First-principles data

Calculations on gold on the palladium site in PdNiZn2 in Pmmm, orthorhombic (1-in-8 replacement) with DFT (PBEsol) yield a DOS near EF (about ±0.4 eV) of 0.329 states/eV per atom.
With PBE+D4, we obtain for the (11-20) facet of Al2PAs in R3m, rhombohedral (d_slab = 5.9 Å) a theoretical band gap Eg of 0.3 eV.
With DFT (PBE), we obtain for the (11-20) surface of Au2AgPd in P-6m2 (5.8 Å film) a surface energy of 1.0 J/m2.
With DFT (PBEsol), we obtain for the (11-20) facet of Ti2PtNiGe2 in R3m, rhombohedral (d_slab = 6.1 Å) a mean nearest-neighbour (NN) spacing of 2.386 Å, a film thickness (nucleus to nucleus) of 4.112 Å and a smallest interatomic separation of 2.328 Å.
When ZrSiO4 (I41/amd) is measured, the volume is 10.99 Å³/atom (diffraction). Calculations on ZrSiO4 (zirconium orthosilicate) in I-4m2, tetragonal with DFT (PBEsol) yield a cell volume per atom of 11 A^3/atom.
Calculations on an ultrathin sheet of TlGaTeS in R3m, rhombohedral (1-layer slab) with PBEsol+D3(BJ)-ATM yield a work function φ of 4.4 eV.
With PBE+D3(BJ), we obtain for a sheet of GeCr2SiTe6 in R3 (1 layer) a mean nearest-neighbour (NN) spacing of 2.556 Å, a vertical height h between the lowest and highest atoms of 3.455 Å and a unit-cell parameter a of 6.771 Å.
With DFT (PBEsol), we obtain for the (100) surface of Ga4AlAs5 in Imm2 (8.1 Å film) a surface energy of 0.7 J/m2.